alpha-SeSn, [100] axis strained uniaxially by +0.8% / GW (G₀W₀@r2SCAN) / computed band gap 1.1 eV [experiment: unstrained SeSn (Pnma): band gap 0.9 eV (approximate)]
CLu3 in No. 71, in the unit cell of Y3C / HSE / computed band gap 0.0 eV
As2AuCs4Cu in No. 12 / HSE / computed band gap 1.6 eV
Ta2O5 in Pmmn / optB88-vdW / computed band gap 2.4 eV [experiment: Ta2O5 (phase not stated): band gap 4.2 eV (300 K)]
ClNa, (110) biaxial strain, ε = +2.4% / DD-RSH-CAM / computed band gap 8.6 eV [experiment: unstrained ClNa (ClNa structure, Fm-3m): band gap 8.5 eV (approximate value)]
HgS2Zn in No. 31 / GGA-PBEsol / computed band gap 0.5 eV
anatase O2Ti / r2SCAN0 / computed band gap 4.7 eV [experiment: band gap 3.2 eV (anatase)]
CsCl-type FeSi, pressure: 12 GPa / PBEsol+DMFT / computed band gap 0.0 eV [experiment: FeSi (B20 cubic chiral, P213) at ambient pressure: band gap 0.06 eV (single crystal, electrical resistivity)]